Calculations on Sn4LaCa [F-43m] with r²SCAN yield a formation energy of -0.42 eV per atom. As measured, SiO2 (P42/mnm) has an optical gap of 8.75 eV (single crystal, 290 K, optical absorption threshold). With HSE06, we obtain for silica (SiO2) [C2/m] a calculated smallest direct gap of 8.167 eV. Calculations on Ni12Hf2Si7 [P-3] with HSE06 yield a density of states within about 0.4 eV of the Fermi level of 0.346 states/eV per atom. Calculations on In4Fe3Mn [P4/mmm] with optPBE-vdW yield a magnetic moment of 1.27 μB per atom. Calculations on Pt4BaO8 [R-3m] with PBEsol yield a lowest optical phonon at the zone centre (negative if imaginary) of -103.7 cm⁻¹. Calculations on AlCu2Rh2Ti3 [Pmm2] (biaxial ε∥ = +0.8%, (001) plane) with r²SCAN yield a lattice constant a of 4.377 Å, a lattice constant b of 4.446 Å, a lattice constant c of 6.021 Å, a density of 7.134 g/cm³, a mean distance to the nearest neighbour of 2.502 Å and a shortest distance from Ti to its first shell of neighbours of 2.471 Å. With PBEsol, we obtain for CoAl [Pnma] (with the lattice vectors of TiCo) a density of states within about 0.2 eV of the Fermi level of 1.018 states/eV per atom. In experiments on unstrained AgInS2 (chalcopyrite, I-42d), the density is 5 g/cm³ (low-temperature form). In experiments on unstrained AgInS2 (chalcopyrite, L.T., I-42d), a = 5.828, c = 11.19 Å (298 K). Calculations on tetragonal silver indium sulfide (under uniaxial strain of -0.5% in the [110] direction) with HSE06 yield a lattice constant a of 5.896 Å, a lattice constant c of 11.39 Å, a density of 4.812 g/cm³, a mean distance to the nearest neighbour of 2.499 Å, a shortest distance from S to its first shell of neighbours of 2.474 Å and a longest distance from S to its first shell of neighbours of 2.576 Å. Calculations on VNbF6 [Fm-3m] with LDA+U (remark: not the ground state) yield a magnetic moment of 0.25 μB per atom. Calculations on W2MoS4Te2 [P3m1] with HSE06+D3(BJ) yield a calculated smallest direct gap of 0.778 eV. With optB86b-vdW, we obtain for Pd7Zr [Fm-3m] (under 3 GPa) a volume of 15.2 Å³ per atom. When unstrained NbO2 (I41/a) is measured, the volume is 11.68 Å³/atom (diffraction). With r²SCAN, we obtain for niobium dioxide (NbO2) [I41/amd] (biaxial ε∥ = +3%, (001) plane) a volume of 12.4 Å³ per atom.